Computed values

Formula  Space group  System  Functional  Remark  Result  experiment
Li<sub>2</sub>CoSnS<sub>4</sub>  I-42m  -  PBEsol  -  atomic volume 20.2 Å3/atom  Li2CoSnS4 (Pc): volume = 21.15 Å³/atom (296 K, diffraction)
MnInCd  Pmmm  -  PET-OMat-S (machine-learned potential)  -  atomic volume 20.0 Å3/atom  -
RhAlBr<sub>6</sub>  C2  on the lattice of RhAlCl6  PBEsol+DMFT  -  calculated bandgap 1.85 eV  -
CaRuCoAs<sub>2</sub>  I-4m2  -  BEEF-vdW  -  atomic volume 18.3 Å3/atom  -
SrO2  Cmcm  -1% biaxial strain in the (001) plane  HSE06  -  calculated minimum direct band gap 4.859 eV  -
CdSiN2  I-42d  at 10 GPa  r²SCAN  without LO-TO splitting  ω<sub>max</sub>(Γ) 969 1/cm  -
Cu<sub>2</sub>ThSb<sub>2</sub>  P-3m1  -  PBEsol  -  elastic stiffness constant C<sub>33</sub> 129.9 GPa; elastic stiffness constant C<sub>44</sub> 1.44 GPa; Voigt-Reuss-Hill Poisson ratio ν<sub>VRH</sub> 0.404  -
HfSn<sub>3</sub>Se<sub>8</sub>  P-3m1  -  rVV10  -  highest zone-center phonon frequency of the computed cell 216.5 1/cm; SnSe<sub>2</sub>–HfSe<sub>2</sub> mixing energy (P-3m1 endmembers as reference) 40.98 meV/atom  -
MgBeGe2As4  I-4  -  PBEsol  -  atomic volume 22.1 Å3/atom  -
In<sub>2</sub>Ga<sub>3</sub>P<sub>3</sub>As<sub>2</sub>  R3m  +1% biaxial strain in the (11-20) plane  HSE03  -  atomic volume 23.9 Å3/atom  -
Ra<sub>2</sub>SrCaBr<sub>8</sub>  C2/m  +3% uniaxial strain along [010]  MS-PBEl  -  atomic volume 38.2 Å3/atom  -
Ba<sub>2</sub>Bi<sub>3</sub>  Immm  +1% biaxial strain in the (001) plane  MACE-MPA-0 (machine-learned potential)  without LO-TO splitting  ω<sub>max</sub>(Γ) 93 1/cm  -